Calculated properties

DFT-HSE06 run on NbBaO2N [P4mm] finished: calculated bandgap = 2.55 eV [lab value: NbBaO2N (alloy, Pm-3m): band gap = 1.7 eV]
HSEsol run on MoHg2Se2 [P6_3/mmc] finished: calculated minimum direct energy gap = 0.94 eV, ρ = 9.98 g/cc, energy relative to the most stable decomposition products = 28 meV per atom